formula	space group	case	measured	functional	remark	result
Sn2TiPbO6	P4mm	-	-	DFT (PBEsol)	-	formation energy from the elements -1.92 eV per atom
WC-type NbN	P-6m2	+2.25% shear strain between [1-100] and [0001]	unstrained NbN (Fm-3m): band gap = 0 eV (a metal, no gap)	HSE12	-	theoretical electronic band gap 0.00 eV
Y2CrNiGe4	Amm2	-	-	r2SCAN meta-GGA	not the ground state	softest optical mode frequency at q = 0 (negative if unstable) 27.79 cm⁻¹
MnAg₂Cl₄	I4̄, No. 82	-	-	PET-OMat-S (machine-learned potential)	-	volume 28.8 Å^3/atom
W₃Ti₃C₄	P3m1, No. 156	-	-	r2SCAN meta-GGA	-	DOS within ~0.2 eV of E_F 0.644 states/eV per atom
Mn₃Si	Pm3̄n, No. 223	at 6 GPa	Mn3Si (high temperature form) at ambient pressure: density = 6.6 g/cm³ (pycnometry)	DFT (PBEsol)	-	cell parameter a 4.364 Å; crystallographic density D_x 7.710 g/cm³; mean NN distance 2.246 Å; smallest first-neighbour distance of manganese 2.182 Å; longest Mn bond length in the first coordination shell 2.672 Å; relative volume change -2.098 %
RbNaPb2P2	P3m1	-	-	sX-LDA	-	theoretical minimum direct band gap 0.750 eV
Nb₂Ba₄O₉	P6₃/m, No. 176	-	-	HSE06 hybrid DFT	-	volume 17.6 Å^3/atom